- AlFe (Pnma): r²SCAN (remark: doubtful) atomic volume 12.8 A^3/atom; vs measured: AlFe (Pm-3m): volume 12.32 Å³/atom (diffraction)
- Al$_{4}$GaP$_{2}$As$_{3}$ (I$\bar{4}$m2): SG4 atomic volume 21.7 A^3/atom
- Sc$_{2}$GeO$_{4}$ (R$\bar{3}$m), at a pressure of 4.5 GPa: r²SCAN atomic volume 12.3 A^3/atom
- ZnCo2Cr2O8 (P21): PBE+U atomic volume 11.3 A^3/atom
- Pd$_{2}$PtFe$_{2}$Mn (C2/m): r²SCAN atomic volume 14.2 A^3/atom
- Cu$_{2}$Pt$_{3}$Ba (P6/mmm), uniaxial strain ε = +2.4% along [0001]: HSE atomic volume 18.4 A^3/atom
- Sn$_{4}$GeTe$_{5}$ (I4), ε$_{biax}$ = +2% in the (001) plane: GGA-PBEsol atomic volume 31.2 A^3/atom
- Cd3STe2 (Imm2), -3% biaxial strain in the (001) plane: SevenNet-l3i5 (machine-learned potential) atomic volume 32.0 A^3/atom
- MgBaC$_{2}$N$_{4}$ (R$\bar{3}$m): mBEEF atomic volume 15.4 A^3/atom
- MoCs$_{3}$O$_{3}$Br$_{3}$ (R3): r²SCAN atomic volume 30.9 A^3/atom
- TlLu$_{3}$C (Pm$\bar{3}$m): SCAN atomic volume 21.0 A^3/atom
- SrMnCl4 (P2/m), spins parallel: rev-vdW-DF2 atomic volume 26.7 A^3/atom
- Sc$_{4}$SbS$_{2}$ (Cmcm): GGA-PBEsol atomic volume 19.7 A^3/atom
- Pb4SSeTe2 (Imm2): r²SCAN atomic volume 31.8 A^3/atom
- CuAlCo$_{5}$ (I4mm), ε$_{biax}$ = +1.6% in the (001) plane: EAM (force field) (remark: doubtful: it relaxed to a cell whose proportions differ from the given one's by over 8%) atomic volume 12.0 A^3/atom
- CdZnTe$_{2}$ (P$\bar{4}$m2): PET-OMat-S (machine-learned potential) atomic volume 32.8 A^3/atom